r²SCAN run on TiMo₂Nb₃C₃ (space group #146) finished: formation energy = -0.51 eV per atom
r²SCAN run on SnPb2O4 (space group P1) (remark: doubtful: it includes the strain energy of another functional's geometry) finished: formation energy = -1.33 eV per atom
r²SCAN run on CaZr2TeO8 (space group Cmmm), +3% biaxial strain in the (001) plane, other dimensions held finished: energy relative to the unstrained cell = 26.62 meV/atom, mean in-plane stress, positive in tension = 10.32 GPa
vdW-DF-C09 run on BaSi2 (space group P6/mmm) finished: volume = 24.9 Å³ per atom [measured: volume 26.87 Å³/atom (diffraction)]
r²SCAN run on AlB2-type CaSi₂, at 10 GPa finished: density of states within about 0.2 eV of the Fermi level = 0.442 states/eV per atom, mean Fermi velocity = 6.481 10⁵ m/s
PBEsol run on LuSnSbO₆ (space group #149) finished: elastic constant C33 = 175.6 GPa, elastic constant C44 = 90.49 GPa, Poisson's ratio (Hill average) = 0.286, longitudinal speed of sound in a polycrystal = 5.911 km/s, transverse speed of sound in a polycrystal = 3.233 km/s, elastic Debye temperature = 459.9 K
PBEsol run on HfNb₂Al (space group #123) (remark: without LO-TO splitting) finished: highest zone-center phonon frequency = 305 cm⁻¹
r2SCAN+D3(BJ) run on Ge2SnS2Se4 (space group P3m1) finished: density = 5.182 g/cm³, mean distance to the nearest neighbour = 2.552 Å, lattice constant a = 3.616 Å, lattice constant c = 18.23 Å, mean distance from the Ge site to its 6 nearest neighbours = 2.539 Å